Simulation summary

At the PBEsol level, hcp Zn in P63/mmc shows a density of states within about 0.2 eV of the Fermi level of 0.194 states/eV per atom, a mean Fermi velocity of 13.59 10⁵ m/s, a Drude plasma energy (mean over directions) of 9.098 eV, a Drude plasma energy (in the basal plane) of 8.051 eV, a Drude plasma energy (along c) of 10.89 eV and a resistivity times mean free path, ρλ (mean over directions) of 9.421 10⁻¹⁶ Ω m². Measurements on Zn (P63/mmc) find a plasma energy of 10 eV.
According to optB88-vdW, L12 Pt3Sn (P = 9 GPa) has a density of states within about 0.2 eV of the Fermi level of 0.316 states/eV per atom and a mean Fermi velocity of 3.053 10⁵ m/s.
According to BLYP, In2NSb in R3m (fixed In2NAs cell) has a density of states within about 0.2 eV of the Fermi level of 0.270 states/eV per atom.
According to PBE, TaMoC2 in P-3m1 has a density of states within about 0.2 eV of the Fermi level of 0.586 states/eV per atom and a mean Fermi velocity of 3.788 10⁵ m/s.
According to PBEsol, ω-Zr has a density of states within about 0.2 eV of the Fermi level of 0.965 states/eV per atom, a mean Fermi velocity of 3.379 10⁵ m/s, a shear modulus (Hill average) of 45.57 GPa, a Young's modulus (Hill average) of 119.0 GPa, an elastic constant C11 of 175.3 GPa and an elastic constant C12 of 78.79 GPa. In experiments on it, the shear modulus is 45.1 GPa (ultrasonic interferometry at 6.9-10.9 GPa) and the Young's modulus is 118.3 GPa (ultrasonic velocities).
At the LDA (VWN) level, rock-salt LaP in Fm-3m (+1.5% uniaxial strain along [001], other dimensions held) shows a density of states within about 0.2 eV of the Fermi level of 0.092 states/eV per atom.
According to LDA, WGe in P-6m2 has a density of states within about 0.2 eV of the Fermi level of 0.298 states/eV per atom and a mean Fermi velocity of 4.921 10⁵ m/s.
At the PBEsol level, B2 MgAu in Pm-3m shows a density of states within about 0.2 eV of the Fermi level of 0.272 states/eV per atom, a mean Fermi velocity of 13.03 10⁵ m/s, a Drude plasma energy (mean over directions) of 8.812 eV and a resistivity times mean free path, ρλ (mean over directions) of 8.780 10⁻¹⁶ Ω m².
According to PBEsol, VCd3 in I4/mmm (fixed VAl3 cell) has a density of states within about 0.2 eV of the Fermi level of 0.833 states/eV per atom, a mean Fermi velocity of 2.896 10⁵ m/s, a spin polarisation near the Fermi level of 2.47 % and a largest spin moment on one atom of 1.840 μB.
According to PBEsol, TaNbMoC2 in R3m (fixed ZrNbMoC2 cell) has a density of states within about 0.2 eV of the Fermi level of 0.571 states/eV per atom, a Drude plasma energy (mean over directions) of 5.489 eV, a Drude plasma energy (in the basal plane) of 5.205 eV, a Drude plasma energy (along c) of 6.016 eV, a resistivity times mean free path, ρλ (mean over directions) of 8.700 10⁻¹⁶ Ω m² and a resistivity times mean free path, ρλ (in the basal plane) of 9.454 10⁻¹⁶ Ω m².
According to PBEsol+SOC, WVC2 in R3m has a density of states within about 0.2 eV of the Fermi level of 0.625 states/eV per atom and a mean Fermi velocity of 3.661 10⁵ m/s.
At the optB88-vdW level, Li in Im-3m (-3% biaxial strain in the (001) plane) shows a density of states within about 0.2 eV of the Fermi level of 0.489 states/eV per atom, a mean Fermi velocity of 8.200 10⁵ m/s, a Drude plasma energy (mean over directions) of 6.721 eV, a Drude plasma energy (in the basal plane) of 6.735 eV, a Drude plasma energy (along c) of 6.694 eV and a resistivity times mean free path, ρλ (mean over directions) of 9.324 10⁻¹⁶ Ω m². Measurements on unstrained Li (Im-3m) find a plasma energy of 6.4 eV (by fitting optical data) and a plasma energy of 6.4 eV (Drude fit to optical data).
At the PBEsol level, TaMoN in P3m1 (fixed HfMoN cell) shows a density of states within about 0.2 eV of the Fermi level of 0.666 states/eV per atom, a mean Fermi velocity of 5.115 10⁵ m/s, a Drude plasma energy (mean over directions) of 6.135 eV, a Drude plasma energy (in the basal plane) of 5.938 eV, a Drude plasma energy (along c) of 6.513 eV and a resistivity times mean free path, ρλ (mean over directions) of 7.413 10⁻¹⁶ Ω m².
According to WC, TiRu2Al in P4/mmm has a density of states within about 0.2 eV of the Fermi level of 0.594 states/eV per atom and a mean Fermi velocity of 4.230 10⁵ m/s.
At the PBEsol level, HfNbC2 in I41/amd (fixed HfZrC2 cell) shows a density of states within about 0.2 eV of the Fermi level of 0.293 states/eV per atom.
At the r²SCAN level, rock-salt LaTe in Fm-3m shows a density of states within about 0.2 eV of the Fermi level of 0.685 states/eV per atom, a mean Fermi velocity of 6.586 10⁵ m/s, a Drude plasma energy (mean over directions) of 4.946 eV and a resistivity times mean free path, ρλ (mean over directions) of 14.12 10⁻¹⁶ Ω m².
According to PBEsol+SOC, WZrTi2N2 in Amm2 (fixed HfZrTi2N2 cell) has a density of states within about 0.2 eV of the Fermi level of 0.593 states/eV per atom.
According to PBEsol, ScNi in Pm-3m (P = 4 GPa) has a density of states within about 0.2 eV of the Fermi level of 0.625 states/eV per atom, a mean Fermi velocity of 6.280 10⁵ m/s, a shear modulus (Hill average) of 54.01 GPa, a Young's modulus (Hill average) of 143.0 GPa, an elastic constant C11 of 201.1 GPa and an elastic constant C12 of 101.9 GPa.
At the LDA level, LuAuGe in P63mc (remark: doubtful) shows a density of states within about 0.2 eV of the Fermi level of 0.145 states/eV per atom.
According to LDA, TiTaCu2 in P-6m2 has a density of states within about 0.2 eV of the Fermi level of 1.031 states/eV per atom.
At the PBEsol level, SrCd2Ge2 in I4/mmm shows a density of states within about 0.2 eV of the Fermi level of 0.408 states/eV per atom.
At the r2SCAN+rVV10 level, hexagonal NiSe in P63/mmc shows a density of states within about 0.2 eV of the Fermi level of 0.619 states/eV per atom and a mean Fermi velocity of 4.097 10⁵ m/s.
At the WC level, VNbCN in Pmm2 (fixed TaNbCN cell) shows a density of states within about 0.2 eV of the Fermi level of 0.807 states/eV per atom and a mean Fermi velocity of 2.368 10⁵ m/s.
At the r2SCAN+D4 level, ordered AlP0.5As0.5 in R-3m shows a density of states within about 0.2 eV of the Fermi level of 0.281 states/eV per atom and a mean Fermi velocity of 6.957 10⁵ m/s.
At the PBEsol level, AuCu I shows a density of states within about 0.2 eV of the Fermi level of 0.279 states/eV per atom, a mean Fermi velocity of 9.571 10⁵ m/s, a shear modulus (Hill average) of 45.32 GPa, a Young's modulus (Hill average) of 125.2 GPa, an elastic constant C11 of 243.7 GPa and an elastic constant C12 of 137.6 GPa. When AuCu (fcc, Fm-3m) is measured, the Young's modulus is 102.97 GPa (polycrystal).
At the PBEsol level, PtRh in P-3m1 shows a density of states within about 0.2 eV of the Fermi level of 1.759 states/eV per atom, a mean Fermi velocity of 3.294 10⁵ m/s, a Drude plasma energy (mean over directions) of 7.109 eV, a Drude plasma energy (in the basal plane) of 7.365 eV, a Drude plasma energy (along c) of 6.569 eV and a resistivity times mean free path, ρλ (mean over directions) of 4.697 10⁻¹⁶ Ω m².
At the vdW-DF level, fcc Ca shows a density of states within about 0.2 eV of the Fermi level of 1.206 states/eV per atom, a Drude plasma energy (mean over directions) of 4.395 eV and a resistivity times mean free path, ρλ (mean over directions) of 12.01 10⁻¹⁶ Ω m².
At the PBE+D3(BJ) level, CdCuP in P63/mmc shows a density of states within about 0.2 eV of the Fermi level of 0.272 states/eV per atom.
At the r²SCAN level, BP in P63/mmc shows a density of states within about 0.2 eV of the Fermi level of 0.249 states/eV per atom, a mean Fermi velocity of 11.06 10⁵ m/s and an energy relative to the zinc blende structure of 1361 meV/atom.
At the PBE level, hexagonal WC in P-6m2 (uniaxially strained by +1.2% along [0001]) shows a density of states within about 0.2 eV of the Fermi level of 0.142 states/eV per atom, a Drude plasma energy (mean over directions) of 3.102 eV, a Drude plasma energy (in the basal plane) of 2.975 eV, a Drude plasma energy (along c) of 3.341 eV, a resistivity times mean free path, ρλ (mean over directions) of 27.67 10⁻¹⁶ Ω m² and a resistivity times mean free path, ρλ (in the basal plane) of 28.40 10⁻¹⁶ Ω m².
According to r²SCAN, C15 YPt2 (fixed YIr2 cell) has a density of states within about 0.2 eV of the Fermi level of 0.470 states/eV per atom, a Drude plasma energy (mean over directions) of 3.767 eV and a resistivity times mean free path, ρλ (mean over directions) of 18.04 10⁻¹⁶ Ω m².
At the PBE level, hcp Y shows a density of states within about 0.2 eV of the Fermi level of 1.944 states/eV per atom and a mean Fermi velocity of 2.592 10⁵ m/s.